Computed values

According to PET-MAD-S 1.6+D3(BJ) (machine-learned potential), GeSiO4 in Cmmm (biaxially strained by +1% in the (100) plane) has an energy relative to the unstrained cell of 3.702 meV/atom and a mean in-plane stress, positive in tension of 6.813 GPa.
At the DFT (PBEsol) level, HfOS in P213 (+0.75% biaxial strain in the (001) plane) shows a density of 8.371 g/cm³, a mean distance to the nearest neighbour of 2.226 Å, a shortest distance from Hf to its first shell of neighbours of 2.059 Å, a longest distance from Hf to its first shell of neighbours of 2.066 Å and a strain normal to the (001) plane of -0.734 %.
At the r2SCAN meta-GGA level, TiVS4 in P-3m1 (remark: doubtful: it includes the strain energy of another functional's geometry) shows a formation energy of -1.2 eV/atom.
At the r²SCAN+D4 level, Zn3In2S6 in P3m1 (biaxially strained by +1.2% in the (0001) plane) shows an energy relative to the unstrained cell of 2.339 meV/atom and a mean in-plane stress, positive in tension of 1.436 GPa.
According to DFT (PBEsol), LaAs3O8 in Cm has a volume of 13 Å³/atom.
Measurements on TaC (Fm-3m) find a shear modulus of 220 GPa (B1, 300 K), a Young's modulus of 550 GPa, a C11 of 550 GPa (B1, single crystal, neutron data) and a C12 of 150 GPa (B1, single crystal, neutron data). According to DFT (PBEsol), rock salt tantalum carbide has a density of states within about 0.2 eV of the Fermi level of 0.311 states/eV per atom, a mean Fermi velocity of 9.656 10⁵ m/s, a shear modulus (Hill average) of 232.3 GPa, a Young's modulus (Hill average) of 569.3 GPa, an elastic constant C11 of 783.2 GPa and an elastic constant C12 of 127.2 GPa.
At the DFT (PBE) level, TaNiGa2 in I4/mmm (at the lattice parameters of TaNiAl2) shows a net magnetic moment of 0.0 μB/atom.
At the WC level, Sn2GePb in P3m1 shows a density of states within about 0.2 eV of the Fermi level of 0.249 states/eV per atom and a mean Fermi velocity of 4.102 10⁵ m/s.
At the DFT (PBE) level, Mg10AlBi in C2 (remark: doubtful: the k-mesh, or the interpolation on it, may be too coarse) shows a density of states within about 0.4 eV of the Fermi level of 0.439 states/eV per atom.
At the LDA (VWN) level, Co3NiCu3In in P-6m2 shows a net magnetic moment of 0.6 μB/atom.
At the GLLB-SC level, Zn2GaIn3O8 in R-3m shows a calculated band gap of 3.3 eV.
According to DFT (PBE), Ge2ZrSnO6 in P4/mmm has a bulk modulus of 156 GPa.
According to DFT (PBE), InBi in Pm-3m has a density of states within about 0.2 eV of the Fermi level of 0.587 states/eV per atom and a mean Fermi velocity of 11.64 10⁵ m/s.
According to HSE06 hybrid DFT, ZrSnS4 in P2/m has a calculated band gap of 0.8 eV.
At the PW91 level, a 2D sheet of HfZrTe2Se2 (remark: doubtful) shows a work function of 4.9 eV.
At the vdW-DF level, MnTiO2Br2 in Pmm2 ((001) plane strained biaxially by +2%, remaining dimensions unchanged) shows a net magnetic moment of 0.8 μB/atom.
According to DFT (PBE), HgZnTe2 in R3m (+1.2% biaxial strain in the (11-20) plane) has a volume of 34 Å³/atom.
At the PET-MAD-S 1.6 (machine-learned potential) level, Cu3PSb in Pmm2 (remark: doubtful: it relaxed to a cell whose proportions differ from the given one's by over 8%) shows a bulk modulus of 63 GPa.
At the DFT (PBE) level, RbSmMnS3 in Cmcm shows a formation energy of -1.7 eV/atom.
According to DFT (PBEsol), HfMo3N4 in P-3m1 (sheared by +4.5% between the [1-100] and [0001] axes) has a density of states within about 0.2 eV of the Fermi level of 0.366 states/eV per atom, an energy relative to the unstrained cell of 17.48 meV/atom and a shear stress of 12.19 GPa.
According to r2SCAN meta-GGA, NbSTe in P-6m2 (P-6m2 ordering, 5% unlike pairs) (remark: doubtful) has a density of states within about 0.4 eV of the Fermi level of 0.741 states/eV per atom.
At the DFT (PBEsol) level, Pb2BiTaO6 in Amm2 (sheared by +3.38% between the [001] and [100] axes) shows a mean electron effective mass of 0.55 m_e.
Experiment gives In2O3 (R-3c) a = 5.487, c = 14.51 Å (diffraction) and a density of 7.31 g/cm³ (rhombohedral, calculated from the unit cell). According to DFT (PBE), corundum-type indium oxide in R-3c has a lattice constant a of 5.581 Å, a lattice constant c of 14.77 Å, a density of 6.945 g/cm³ and a mean distance to the nearest neighbour of 2.158 Å.
According to r²SCAN+rVV10, AlB2N3 in Fmm2 has a hole mass (harmonic mean over directions) of 1.101 m_e.